Calculated properties

Compound & Symmetry & System & Functional & Remark & Calculated band-gap energy [eV] & experiment \\
\hline
TiO2 (titanium oxide) & P6222, No. 180 & (10-11) face, 7.8 Å slab & HSEsol & - & 5.0 & bulk TiO2 (phase not stated): band gap = 3.0 eV (bulk) \\
Si2GeC & P-4m2, No. 115 & - & SCAN & - & 0.0 & - \\
Sn2GeSeTe2 & P3m1 & (11-20) surface, 6.5 Å film & HSE06@PBE & - & 0.9 & - \\
IrPdGe & P4/nmm & (100) surface, 9.7 Å film & PBE & - & 0.0 & - \\
SnSi3Ge4 & P-43m, No. 215 & - & WC & - & 0.2 & - \\
NiSnAs2 (nickel tin arsenide) & R3m, No. 160 & (11-20) face, 6.0 Å slab & PBE & doubtful: the gap is so narrow that the bands may be crossed or inverted & 0.1 & - \\
Na4Se5S & Cm & - & HSE03 & - & 1.3 & - \\
rock-salt PbTe & Fm-3m & (110) surface, 13.9 Å film & HSE06@PBE & - & 1.3 & bulk PbTe (Fm-3m): band gap = 0.32 eV (298 K) \\
Co-Cu compound Co9Cu & Amm2, No. 38 & (010) face, 18.8 Å slab & PBE & - & 0.0 & - \\
B2NP & R3m, No. 160 & (11-20) face, 8.6 Å slab & HSE06@PBE & - & 1.1 & - \\
tetragonal ZrO2 & - & (100) face, 14.3 Å slab & PBE0@PBE & - & 6.1 & bulk ZrO2 (tetragonal, P42/nmc): band gap = 5.8 eV \\
Ta2O5 (tantalum oxide) & Cmmm, No. 65 & - & r2SCAN & - & 2.6 & Ta2O5 (phase not stated): band gap = 4.0 eV \\
Ti-Au compound TiAu2 & I4/mmm, No. 139 & (001) face, 16.9 Å slab & LDA & - & 0.0 & - \\
Ni-Mn-In compound Ni2MnIn & Fm-3m, No. 225 & (110) face, 8.4 Å slab & PBEsol & - & 0.0 & - \\
Ga2TeSe & P3m1, No. 156 & ultrathin sheet, 3-layer & PBE+D3(BJ) & - & 0.8 & GaTe0.5Se0.5 (alloy, monoclinic, C2/m): band gap = 1.8 eV (nanostructure, photoluminescence) \\
Sn-Pb compound SnPb3 & P3m1, No. 156 & - & WC & - & 0.0 & - \\